crystal & symmetry & measured & functional & V/N [Å³ per atom] \\
\hline
PrB6 & Pm-3m & volume = 10.00 Å³/atom (diffraction) & revTPSS & 10.0 \\
EuK2GeSe5 & P2_1/c & volume = 29.22 Å³/atom (167 K, diffraction) & vdW-DF-cx & 28.2 \\
rutile iridium oxide & - & volume = 10.68 Å³/atom (diffraction) & DFT-LDA & 10.3 \\
Sc2Al & P63/mmc & - & vdW-DF-cx & 20.8 \\